DFT results

sodium β-alumina (Al₁₁NaO₁₇) / HSEsol / calculated smallest valence-to-conduction band separation at the same k-point 6.54 eV [experiment: band gap 6.0 eV (β-alumina)]
Cs2AgVS4 (Fddd), on the r2SCAN+rVV10 structure / hybrid DFT (HSE06) / calculated smallest valence-to-conduction band separation at the same k-point 2.60 eV
β-Ag₂MoO₄, using the r²SCAN-relaxed structure / r²SCAN0 / calculated smallest valence-to-conduction band separation at the same k-point 4.65 eV [experiment: optical gap 3.38 eV (the highest of five samples, the lowest being 3.30 eV, at an unstated temperature, by diffuse reflectance, on a powder)]
Al₂Ca₃O₁₂Si₃ (Ia3̄d, cubic) / revTPSS / calculated smallest valence-to-conduction band separation at the same k-point 5.25 eV
avicennite (O₃Tl₂) / HSEsol / calculated smallest valence-to-conduction band separation at the same k-point 0.33 eV [experiment: band gap 1.4 eV]
ferberite (FeWO4) (P2/c), on the r2SCAN+U structure / HISS / calculated smallest valence-to-conduction band separation at the same k-point 3.35 eV
β-NaFeO2-type InLiS₂, using the r²SCAN-relaxed structure / mTASK / calculated smallest valence-to-conduction band separation at the same k-point 4.23 eV [experiment: band gap 3.56 eV (295 K, optical transmittance)]
monoclinic GaSe₂Tl, geometry optimized at the r²SCAN+rVV10 level / DD-RSH-CAM with spin-orbit coupling / calculated smallest valence-to-conduction band separation at the same k-point 1.90 eV